Computed values

Calculations on K4Li2AlGaP4 (space group I222, orthorhombic) with DFT-LDA yield a calculated minimum direct energy gap of 1.656 eV.
With GW (G0W0 from r²SCAN), we obtain for Pb2HfZrO6 (space group P4/mmm) a calculated minimum direct energy gap of 2.961 eV.
Calculations on KIrSe2 (space group P-3m1, trigonal) with HSE06 hybrid DFT yield a calculated minimum direct energy gap of 2.203 eV, a Hill shear modulus of 36.91 GPa, a Young's modulus (Voigt–Reuss–Hill average) of 93.05 GPa, an elastic stiffness coefficient c11 of 143.8 GPa, an elastic stiffness coefficient c12 of 46.96 GPa and an elastic stiffness coefficient c13 of 32.83 GPa.
With DFT-LDA, we obtain for HfTi2SnS8 (space group P3m1, trigonal) a calculated minimum direct energy gap of 0.412 eV.
With LAK, we obtain for SnSe (space group I4/m, tetragonal) a calculated minimum direct energy gap of 1.682 eV. As measured, SnSe (orthorhombic, Pnma) has a smallest direct gap of 1.2 eV (300 K).
Calculations on UBi2O6 (space group P-3m1, trigonal) (ε_biax = +1% in the (0001) plane) with DFT (PBEsol) yield a calculated minimum direct energy gap of 1.638 eV.
With optB88-vdW, we obtain for Pb5S3SeTe (space group R3m, rhombohedral) a calculated minimum direct energy gap of 0.576 eV.
With GW (G0W0 from r²SCAN), we obtain for β-InSe (space group P6_3/mmc, hexagonal) (under 0.5 GPa pressure) a calculated minimum direct energy gap of 1.449 eV. Measurements on InSe (P63/mmc) at ambient pressure find a band gap of 1.34 eV (12 K, photoluminescence).